DFT results

LiNbO3-type MgTiO3, ε_biax = +2% in the (0001) plane, all other strains zero; DFT (PBEsol); calculated band gap: 3.45 eV [expt.: unstrained MgTiO3 (geikielite, R-3): band gap 3.7 eV]
monoclinic C4H12CuN2O4 (P21/c), under 2 GPa; GW (G₀W₀@r2SCAN); calculated band gap: 4.95 eV
orthorhombic KVHFBr2 (Pmmm); hybrid DFT (HSE06); calculated band gap: 0.00 eV
WTiSi2C4 (P3m1), P3m1 order with 10% unlike pairs; DFT (r2SCAN); calculated band gap: 0.00 eV
tetragonal ZrAuAg (I4mm); hybrid DFT (HSE06); calculated band gap: 0.00 eV
hexagonal RhPdAs (P-62m), uniaxial strain ∥ [0001]: -1%; DFT (r2SCAN); calculated band gap: 0.00 eV
tetragonal Mg2HfPb (P4/mmm), [100], [001] shear strain component = +2.25%; DFT (LDA); calculated band gap: 0.00 eV
tetragonal HfIr5Al4 (P4/mmm); DFT (PBEsol); calculated band gap: 0.00 eV
rhombohedral ZnB2SiO6 (R-3), at the lattice parameters of NiB2SiO6; hybrid DFT (HSE06); calculated band gap: 7.60 eV
CdTiO3 (Pna21), -2.25% biaxial strain in the (010) plane; DFT (PBEsol); calculated band gap: 2.23 eV [expt.: unstrained CdTiO3 (Pnma): band gap 2.8 eV (powder, diffuse reflectance)]
orthorhombic MoPt2 (Immm); revTPSS; calculated band gap: 0.00 eV
monoclinic PbHfSiO5 (C2/c), biaxial ε∥ = +1.5%, (100) plane; M11; calculated band gap: 9.97 eV
ζ′-Au5Sn, ε_biax = +3% in the (0001) plane, all other strains zero; hybrid DFT (HSE06); calculated band gap: 0.00 eV [expt.: unstrained Au5Sn (R32): band gap 0 eV (a metal, no gap)]
tetragonal LaLuK2F8 (P4/mmm); BEEF-vdW; calculated band gap: 6.18 eV
tetragonal Zr8V (I4/mmm), biaxial ε∥ = -1.5%, (001) plane; PBEsol+DMFT; calculated band gap: 0.00 eV
orthorhombic Ge2H6O2Se (Cmcm); HSE06+D3; calculated band gap: 3.84 eV
In3GaAs2Sb2 (Amm2), -2% biaxial strain in the (010) plane; DFT (r2SCAN); calculated band gap: 0.00 eV
Sr2MnReO6 (Fm-3m), at 16 GPa; LAK; calculated band gap: 0.00 eV
LiAlSe2 (I-42d), on the lattice of LiGaSe2; DFT (PBEsol); calculated band gap: 2.93 eV [expt.: unstrained LiAlSe2 (Pna21): band gap 3.6 eV (powder, optical band gap)]
α-tetrathiafulvalene (C6H4S4) (P21/c), biaxial ε∥ = +0.5%, (001) plane; HSE06+D3(BJ); calculated band gap: 2.22 eV
monoclinic C4H6N10 (P21/c); HISS; calculated band gap: 2.71 eV
tetragonal Cd4Sb2Se (I4/mmm); r2SCAN+D3(BJ)-ATM+SOC; calculated band gap: 0.00 eV
NaCuH2S2 (Pm); PBE0; calculated band gap: 3.69 eV
orthorhombic Se (C2221); HSE06+D3(BJ); calculated band gap: 1.60 eV [expt.: Se (P3121): band gap 1.8 eV (0 K)]
triclinic SnC2N2Se2 (P-1), under 2 GPa; evGW0@r2SCAN; calculated band gap: 3.43 eV
orthorhombic Hf4C3Se (Cmmm); hybrid DFT (HSE06); calculated band gap: 0.00 eV
Na3Sc3Ga2N6 (P-6); DFT (r2SCAN); calculated band gap: 0.17 eV
triclinic Cd4Hf3SnO12 (P-1), [001] axis strained by +3%, remaining dimensions unchanged; BEEF-vdW; calculated band gap: 2.12 eV
cubic Pd7Pb (Fm-3m), under 4 GPa; hybrid DFT (HSE06); calculated band gap: 0.00 eV
orthorhombic ZnTiO3 (Pnma), at the lattice parameters of CdTiO3; GW (G₀W₀@HSE06); calculated band gap: 4.06 eV [expt.: unstrained ZnTiO3 (R-3): band gap 3.06 eV]
tetragonal NiZnC4N4 (P42/mcm), under 3 GPa; ωB97X; calculated band gap: 10.43 eV
rhombohedral SrB2PtO6 (R-3), biaxial ε∥ = -3.6%, (0001) plane; Hartree-Fock; calculated band gap: 13.62 eV